- trigonal Ge₇Si in P3m1, point defect As_Si, 1 out of 4: GGA-PBE lattice constant a 4.075 Å, lattice constant c 13.22 Å, mean distance from the doped site to its 4 nearest neighbours 2.565 Å, change in volume per atom 1.210 %
- orthorhombic HfScB₄ in Immm: GGA-PBEsol mean distance from Sc to its 12 nearest neighbours 2.500 Å
- zinc-blende SiGe in F-43m, (110) surface, 6.0 Å film, hydrogen-capped: GGA-PBE electron affinity 3.19 eV
- trigonal TiSn₂S₂Se₄ in P3m1, point defect Nb_Sn (next to 6 S), 25% Nb-doped: PBE+D3(BJ) lattice constant a 3.613 Å, lattice constant c 17.69 Å, mean distance from the doped site to its 6 nearest neighbours 2.524 Å, change in volume per atom -3.075 %
- 3C-SiC(110) slab in F4̄3m, hydrogen-terminated film, 12.4 Å thick: PBEsol+D3 calculated band gap 1.69 eV [measured: bulk SiC (3C, F-43m): band gap = 2.36 eV (298 K)]
- monoclinic K₃NdP₂O₈ in P2₁/m, neutral point defect V_O (site 3 of 6), 28-atom host supercell: GGA-PBEsol mean outward shift of the defect site's first shell of neighbours -0.189 Å, largest shift of a host atom 0.189 Å
- monoclinic Ge₃Si₅ in Cm: GGA-PBEsol volume 20.9 Å³ per atom
- monoclinic Cs₂O₆BrCl in Cm: PBE+D4 hole mass (harmonic mean over directions) 2.808 m_e
- rhombohedral Sn₂SeS₃ in R3̄m, point defect As_S, 1 out of 12: optB88-vdW net spin moment of the cell 0.952 μB, largest spin moment on one atom 0.395 μB
- cubic Cd₃In in Pm3̄m: GGA-PBEsol density of states within about 0.4 eV of the Fermi level 0.333 states/eV per atom
- orthorhombic GaAlN₂(100) slab in Pmn2₁, 6.3 Å thick film: GGA-PBE mean distance to the nearest neighbour 1.851 Å, distance between the film's outermost nuclei 4.857 Å, shortest distance between two atoms 1.797 Å
- wurtzite MgTe, neutral point defect V_Mg, 36-atom supercell, Te-rich conditions: rSCAN (remark: doubtful: it includes the strain energy of another functional's geometry) formation energy 2.33 eV
- monoclinic Al₆AsP₅ in Cm: GFN1-xTB (tight binding) highest zone-centre vibration of the computed cell 393.6 cm⁻¹, energy of mixing from AlP and AlAs in the F-43m structure -16.87 meV/atom
- layered hexagonal AlN(0001) slab, 10.5 Å thick film: SCAN calculated smallest direct gap 3.980 eV [measured: AlN (F-43m): smallest direct gap = 5.93 eV (film, spectroscopic ellipsometry)]
- ZnTe: Stillinger-Weber (force field) volume 28.4 Å³ per atom [measured: volume = 28.22 Å³/atom (diffraction)]
- rhombohedral Hf₂Zr₂C₃N in R3m, neutral point defect V_C (next to 3 Hf and 3 Zr), 32-atom host supercell: GGA-PBE density of states within about 0.4 eV of the Fermi level 0.222 states/eV per atom
- orthorhombic NbMnP(010) slab in Pnma, 3.6 Å thick film: LDA density of states within about 0.2 eV of the Fermi level 0.976 states/eV per atom, spin polarisation near the Fermi level 12.32 %, largest spin moment on one atom 1.294 μB
- SnSi5C4Ge2 in P3m1: GGA-PBEsol lattice constant a 3.336 Å, lattice constant c 17.59 Å
- monoclinic TaZrTe₂S₂ in P2/m: vdW-DF-cx volume 24.2 Å³ per atom
- monoclinic Sn₂Ge₃ in Cm: optB88-vdW density of states within about 0.4 eV of the Fermi level 0.078 states/eV per atom
- antifluorite Li₂Te, point defect As_Te, 25% As-doped: r²SCAN (remark: doubtful: the moment doesn't fit the electron count, so bands are partly filled on this k-mesh) calculated widest gap near the Fermi level 2.436 eV, calculated gap between filled and empty levels 0.000 eV
- cubic Cr₆CdGe in Pm3̄, neutral point defect V_Ge, 32-atom host supercell: GGA-PBEsol density of states within about 0.4 eV of the Fermi level 0.781 states/eV per atom
- fcc Co(001) slab, 20.8 Å thick film: WC density of states within about 0.2 eV of the Fermi level 1.142 states/eV per atom, spin polarisation near the Fermi level -72.79 %, largest spin moment on one atom 1.841 μB
- B2 TiZn, neutral point defect Zn_Ti, 32-atom host supercell: GGA-PBEsol (remark: doubtful: the moment doesn't fit the electron count, so bands are partly filled on this k-mesh) net spin moment of the cell 0.973 μB, largest spin moment on one atom 0.094 μB
- monoclinic ZrTiS₄(010) slab in P2₁/m, 7.3 Å thick film: r²SCAN (remark: doubtful: it includes the strain energy of another functional's geometry) surface energy 0.61 J/m²
- cubic RbCaF₃, neutral point defect V_Rb, 40-atom host supercell: GGA-PBEsol net spin moment of the cell 0.997 μB
- hexagonal TaNbC₂(112̄0) slab in P6̄m2, 3.7 Å thick film: PET-MAD-S 1.6 (machine-learned potential) surface energy 2.57 J/m²
- trigonal CdHgSe₂(112̄0) slab in P3m1, 8.7 Å thick film: LDA electron affinity 4.76 eV
- trigonal Ta₂SeS₃ in P3m1: SevenNet-l3i5 (machine-learned potential) (remark: doubtful: it includes the strain energy of another functional's geometry) formation energy -0.95 eV per atom
- trigonal InAl₂N₂P in P3m1, point defect C_N (next to 3 Al and 1 In), 25% C-doped: GGA-PBEsol density of states within about 0.4 eV of the Fermi level 0.189 states/eV per atom
- monoclinic Hg₅S₃Te₂ in Cm, neutral point defect V_S (site 2 of 3), 30-atom host supercell: r²SCAN calculated gap between filled and empty levels 0.000 eV
- quartz (SiO₂) in P3₂21, (0001)-oriented surface, 7.4 Å thick film: HSE06@PBE calculated smallest direct gap 5.455 eV [measured: bulk SiO2 (P42/mnm): optical gap = 8.75 eV (single crystal, 290 K, optical absorption threshold)]